Hf4FeCu3 (space group P4/mmm) was studied in DFT (r2SCAN), where its electronic density of states near the Fermi level (within about 0.2 eV) equals 0.708 states/eV per atom, its degree of spin polarisation around E$_F$ equals 4.24 %, its G$_{VRH}$ equals 50.22 GPa, its Hill-averaged Young's modulus equals 134.5 GPa, its stiffness matrix element C11 equals 208.0 GPa and its stiffness matrix element C12 equals 103.0 GPa.
PtSSe (space group P3m1) was studied in DFT (LDA), where its electronic density of states near the Fermi level (within about 0.4 eV) equals 0.213 states/eV per atom.
HgSiSe (space group P3m1) (at 1 GPa) was studied in DFT (r2SCAN) (remark: doubtful), where its c-axis length equals 5.776 Å.
Within hybrid DFT (HSE06), scheelite-type PbWO$_4$ (space group I4$_1$/a) (+1% uniaxial strain along [001], other dimensions held) is found to have a computed band gap E$_g$ of 4.6 eV. When unstrained PbWO4 (scheelite, I41/a) is measured, the band gap is 3.9 eV.
Within hybrid DFT (HSE06), InSnO$_3$ (space group P$\bar{3}$1m) (-0.8% biaxial strain in the (0001) plane) is found to have a computed band gap E$_g$ of 2.3 eV.
RbPbBi (space group P63mc) (+3% biaxial strain in the (11-20) plane, other dimensions held) was studied in PBE0, where its computed band gap E$_g$ equals 0.9 eV.
Within hybrid DFT (HSE06), Ge$_4$Si$_5$C$_3$ (space group Pm) (at 4 GPa) is found to have a computed band gap E$_g$ of 0.0 eV.
Within r2SCAN-L, Mo$_4$Ir$_2$PtAg (space group Pmm2) (remark: doubtful: it includes the strain energy of another functional's geometry) is found to have a heat of formation of -0.1 eV/atom.
In$_3$Se$_2$S (space group P3m1) was studied in M08-HX, where its computed minimum direct band gap equals 3.349 eV.
CsKZn2P2 (space group P-3m1) was studied in PBEsol+D3, where its volume per atom equals 25 Å^3/atom.
Ba$_2$BiCl (space group R$\bar{3}$m) was studied in DFT-PBEsol, where its heat of formation equals -1.6 eV/atom.
Mo3RhPt2 (space group P3m1) was studied in hybrid DFT (HSE06), where its heat of formation equals 0.0 eV/atom.
Rb$_2$LaBiS$_4$ (space group P2/m) was studied in SevenNet-l3i5 (machine-learned potential), where its volume per atom equals 30 Å^3/atom.
Within hybrid DFT (HSE06), FeNi$_2$Se$_4$ (space group C2/m) (spins parallel) is found to have a computed band gap E$_g$ of 0.0 eV. In the lab, FeNi2Se4 (C2/m) shows a band gap of 0 eV (metallic, no gap).
Within vdW-DF3-opt2, Ta$_2$MoS$_4$Se$_2$ (space group P3m1) is found to have an electronic density of states near the Fermi level (within about 0.2 eV) of 0.609 states/eV per atom.
Ru$_3$Co (space group Immm) was studied in DFT (r2SCAN), where its electronic density of states near the Fermi level (within about 0.2 eV) equals 1.077 states/eV per atom, its average band velocity magnitude at E$_F$ equals 3.642 10⁵ m/s, its degree of spin polarisation around E$_F$ equals -1.16 % and its largest local spin magnetic moment μ$_{spin}$ equals 2.160 Bohr magnetons.